Calculated properties

## anatase TiO2 [I41/amd], (101) surface
r²SCAN results
valence band maximum below the vacuum level: 7.7 eV
expt.: ionisation energy 8.07 eV ((101) face, photoelectron spectroscopy)

## B<sub>6</sub>Be<sub>12</sub>Si [#156]
PBEsol results
net magnetization: 0.0 Bohr magnetons per atom

## IrO<sub>6</sub>Y<sub>3</sub> [#148]
r²SCAN results
shear modulus μ: 37 GPa
Young's modulus: 99 GPa

## chalcopyrite BeSnAs2 [I-42d], (112) surface
r²SCAN results
remark: may be polar
surface formation energy: 0.9 J/m^2